Computed values

Na2Hg (P6/mmm) / r²SCAN / net magnetic moment: 0.00 μB/atom
RbAuC4 (Fmmm) / r²SCAN+rVV10 / volume: 17.6 Å³/atom
ordered Ba0.5Ca0.5Be2As2 (P-3m1), temperature: 300, grain: 50 / r²SCAN+rVV10 / lattice thermal conductivity in its best direction at 300 K by the Boltzmann equation in r2SCAN: 13.27 W/(m K) / mean lattice thermal conductivity with one isotope of each element at 300 K by the Boltzmann equation in r2SCAN: 10.15 W/(m K) / share of the heat-carrying phonons' scattering that is by four-phonon collisions at 300 K by the Boltzmann equation in r2SCAN: 10 % / free path beyond which half of the heat is carried at 300 K by the Boltzmann equation in r2SCAN: 24.9 nm / share of the lattice thermal conductivity in r2SCAN with dispersion forces at 300 K that is left in grains of 50 nm: 58 %
MgPtGa2 (F-43m) / r²SCAN / volume: 16.2 Å³/atom
Ti2TlC (P63/mmc), wavelength: 633, thickness: 10 / r²SCAN, for the best-conducting or the mean polarisation / energy of the lowest plasmon for the best-conducting or the mean polarisation: 12.17 eV
LiSn3 (F-43m) / r²SCAN / volume: 29.1 Å³/atom
LiGaBr4 (Cmcm) / r²SCAN (remark: without LO-TO splitting) / highest zone-center phonon frequency: 295 cm-1
CsTi2Sb2H (P4/mmm) / PBEsol / resistivity at 300 K of a square wire 8 nm wide: 29.4 μΩ cm
Zr3In (Pm-3m) / r²SCAN / share of sunlight that a flat surface absorbs: 38 % / plasmonic quality −ε1/ε2 at 532 nm: 0.15 / reflectance at 532 nm: 56 % / transmittance of daylight through a film 10 nm thick: 21 % / contrast of the reflectance between polarisations at 532 nm: 0 points
ZnAu2O4 (C2/c), temperature: 300 / Boltzmann equation in r²SCAN / mean lattice thermal conductivity in r2SCAN at 300 K: 2.97 W/(m K)
ThZrSb (I4/mmm) / isotropic Eliashberg theory in PBEsol / superconducting temperature by isotropic Eliashberg theory: 0.0 K
LiSbO2 (C2/c) / HSE06 / theoretical band gap: 2.85 eV
half-Heusler YPtBi / r²SCAN / plasmonic quality −ε1/ε2 at 633 nm: 0.00 / reflectance at 633 nm: 49 % / transmittance of daylight through a film 10 nm thick: 21 %
IrTe6Cl3 (R-3c) / r²SCAN+D4 / formation energy: -0.45 eV/atom
LuMgSn (I4/mmm) / r²SCAN+rVV10 / mean absorption of a small sphere in water from 700 to 1350 nm: 6.6 μm² per μm³ / mean absorption of a small sphere in water from 400 to 700 nm: 14.1 μm² per μm³
Re4Pt3 (P4/mmm) / r²SCAN / formation energy: 0.38 eV/atom
LiIr2Ga (Fm-3m) / PBEsol / volume: 12.8 Å³/atom
alpha-CuGaO2 / DD-r²SCANH with spin-orbit coupling / excess of the least direct gap over the band gap by DD-r2SCANH: 1.30 eV
tetragonal YSi2 / anisotropic Eliashberg theory in PBEsol / superconducting temperature by anisotropic Eliashberg theory: 4.6 K
Na2Ba (P6_222) / r²SCAN / volume: 49.1 Å³/atom; vs experiment: Na2Ba (P63/mmc): volume 47.33 Å³/atom (diffraction)
AgMgInI6 (R3) / r²SCAN+rVV10 / mean electron effective mass: 2.00 m_e
CaZn (Cmcm) / r²SCAN+rVV10 / highest plasma frequency of any direction: 6.17 eV / difference between the highest and the lowest plasma frequency: 2.43 eV
Nb6GaPb (Pm-3) / r²SCAN (remark: the magnetic order is undecided) / net magnetic moment: 0.20 μB/atom
CsGeIBr2 (P2_12_12_1) / r²SCAN+rVV10 / mean mass of the heavier carrier: 1.91 mₑ
CaSnI4 (Pmm2) / rev-vdW-DF2 / volume: 41.2 Å³/atom
Na4CuAu (I422) / r²SCAN / formation energy: -0.06 eV/atom
Ba2Ag3Cd (Imm2) / r²SCAN / volume: 30.9 Å³/atom
KNa2PdBi4 (P4/nmm) / the learned potential PET-MAD, at its own relaxed structure and not DFT's / volume in a learned potential, at its own relaxed structure: 30.27 Å³ per atom / formation energy in a learned potential, at its own relaxed structures: -0.340 eV per atom / energy above rivals in a learned potential, at its own relaxed structures: 58 meV per atom
LaInTe2 (R-3m) / r²SCAN+rVV10 / volume: 36.5 Å³/atom
Pb3SnS4 (Pm) / r²SCAN+rVV10 / volume: 25.7 Å³/atom
Zr3S4 (Pm-3m) / r²SCAN+rVV10 / volume: 19.6 Å³/atom
Au2SnBr6 (Fddd) / r²SCAN+rVV10 / volume: 31.5 Å³/atom